## Au4 Ge1 (space group I4/m)
HISS+SOC results
calculated band gap: 0.0 eV

## zirconium molybdate (ZrMo2O8) (space group C2/m), uniaxial strain ∥ [001]: -0.8%
RS-DDH results
calculated band gap: 4.8 eV

## SrFe2S6 (space group P-31m)
hybrid DFT (HSE06) results
calculated band gap: 0.0 eV

## Ag1 As1 Cs1 Rb1 (space group P21/m)
revM11 results
calculated band gap: 5.6 eV

## Cs2 Hf1 Na2 Se4 (space group C222)
DD-PBE0 results
calculated band gap: 4.3 eV

## Fe4 Mn1 Ni4 Pt3 (space group Pmmm)
optB88-vdW results
calculated band gap: 0.0 eV

## anatase (titanium dioxide), uniaxial [100] strain of -1.5%, laterally clamped
DFT-PBEsol results
calculated band gap: 2.1 eV
experimental value: unstrained TiO2 (anatase, I41/amd): band gap 3.2 eV

## ordered GaTe0.5Se0.5 (space group Ima2), +3% (001) biaxial strain
hybrid DFT (HSE06) results
calculated band gap: 0.7 eV
experimental value: GaTe0.5Se0.5 (alloy, monoclinic, C2/m): band gap 1.8 eV (nanostructure, photoluminescence)

## monoclinic aluminum niobate, uniaxial strain ∥ [010]: +0.8%
DFT (r2SCAN) results
calculated band gap: 4.0 eV

## SrIrNi (space group Imma), +0.8% uniaxial strain along [100]
hybrid DFT (HSE06) results
calculated band gap: 0.0 eV

## SrFe2Se6 (space group P-31m), at 1 GPa
MS0 results
calculated band gap: 0.0 eV

## Ag1 Cr1 Rh2 (space group P4/mmm), at the lattice parameters of MgCrRh2
r2SCAN+SOC results
calculated band gap: 0.0 eV

## Ba3 Ga3 O14 Sb1 Si2 (space group P321)
hybrid DFT (HSE06) results
calculated band gap: 5.4 eV

## Fr1 Rb2 Ta1 Te4 (space group P-42c), P222 ordering, 33% unlike pairs
DFT-PBEsol results
calculated band gap: 1.4 eV

## Co1 Si1 Ti1 (space group F-43m)
WC results
calculated band gap: 0.0 eV

## Al5 Cu3 Ru1 (space group I-4m2)
optB88-vdW results
calculated band gap: 0.0 eV

## Ge1 Mo1 Si1 Ta1 Ti2 (space group Pm), strained +1.2% in shear between [001] and [010]
DFT (r2SCAN) results
calculated band gap: 0.0 eV

## Cs1 Na2 Rb1 S1 Se1 (space group C2)
DFT-PBEsol results
remark: doubtful: it relaxed to a cell whose proportions differ from the given one's by over 8%
calculated band gap: 2.2 eV

## Ag1 Ge2 Ti1 (space group P4/nmm), at the lattice parameters of HfAgGe2
hybrid DFT (HSE06) results
calculated band gap: 0.0 eV

## Mg2 Y3 (space group P4/mmm), pressurized to 3 GPa
DFT-PBEsol results
calculated band gap: 0.0 eV

## Pu2C3-type yttrium sesquicarbide
hybrid DFT (HSE06) results
calculated band gap: 0.0 eV
experimental value: band gap 0 eV (Pu2C3 type, a metal, no gap)

## Al4 Co1 Cu2 (space group C2/m), +3% (001) biaxial strain
DFT (r2SCAN) results
calculated band gap: 0.0 eV

## Co3AlCu2 (space group Amm2)
hybrid DFT (HSE06) results
calculated band gap: 0.0 eV

## C2H6Se6 (space group P21/c), uniaxial strain ∥ [010]: -1.5%
PBEsol+D3(BJ) results
calculated band gap: 0.7 eV

## Au3Mg (space group I4/mmm)
DFT-PBEsol results
calculated band gap: 0.0 eV

## B1 Br1 O3 Sn2 (space group P321)
hybrid DFT (HSE06) results
calculated band gap: 3.3 eV

## As2S3 (space group P-1), +1% biaxial strain in the (001) plane
PBE0 results
calculated band gap: 3.5 eV
experimental value: unstrained As2S3 (amorphous): optical gap 2.3 eV (absorption edge, glass)

## MgPb3S4 (space group R-3m)
hybrid DFT (HSE06) results
calculated band gap: 0.8 eV

## Bi2 Hg1 Sn1 (space group Fm-3m), pressurized to 1.5 GPa
hybrid DFT (HSE06) results
calculated band gap: 0.0 eV

## Ba1 Hf1 P2 (space group P4/nmm)
DFT (r2SCAN) results
calculated band gap: 0.0 eV

## Na2Bi2O2SSe (space group Cmm2), Cmm2 order
vdW-DF-cx results
calculated band gap: 1.0 eV

## C6H2F4O2 (space group P21/c), +2% (010) biaxial strain
rVV10 results
calculated band gap: 2.7 eV